At the HSE06 hybrid DFT level, the (010) face of ordered Cd0.75Hg0.25S (Pmn2_1, No. 31) (14.3 Å thick film) shows a calculated smallest direct gap of 2.010 eV.
At the HSE06 hybrid DFT level, the (010) face of Ba2GeO2Te2 (P2_1/m, No. 11) (9.6 Å thick film) shows a calculated smallest direct gap of 2.175 eV.
According to r2SCAN meta-GGA, the (11-20) face of Cu2MgCaP2 (P-3m1, No. 164) (3.9 Å thick film) has a calculated smallest direct gap of 0.538 eV.
At the TASK level, BiCaBS4 (C2/m, No. 12) shows a calculated smallest direct gap of 2.856 eV.
According to HSE06 hybrid DFT, the (100) surface of CsSbF4 (C2) (7.5 Å film) has a calculated smallest direct gap of 5.769 eV.
As measured, bulk SiP (Cmc21) has a band gap of 1.71 eV. At the GLLB-SC level, a sheet of SiP (R-3m) (2 layers) shows a calculated smallest direct gap of 2.991 eV.
At the HSE06 hybrid DFT level, WZnN2 (P6_3/mmc, No. 194) shows a calculated smallest direct gap of 2.374 eV and a hole mass (harmonic mean over directions) of 0.564 m_e.
At the HISS level, the (010) surface of Ca6S5 (C2/m) (17.9 Å film) shows a calculated smallest direct gap of 1.301 eV.
At the HISS level, the (11-20) surface of SrCaAg2As2 (P-3m1) (11.1 Å film) shows a calculated smallest direct gap of 0.753 eV.
At the HSE06 hybrid DFT level, the (11-20) face of HfLa2MgO6 (R-3, No. 148) (11.4 Å thick film) shows a calculated smallest direct gap of 5.226 eV.
At the sX-LDA level, the (001) face of Pb2SrF6 (Immm, No. 71) (12.4 Å thick film) shows a calculated smallest direct gap of 5.986 eV.
According to HSE06 hybrid DFT, the (010) surface of HgZn3Te4 (Cm) (8.7 Å film) has a calculated smallest direct gap of 2.169 eV.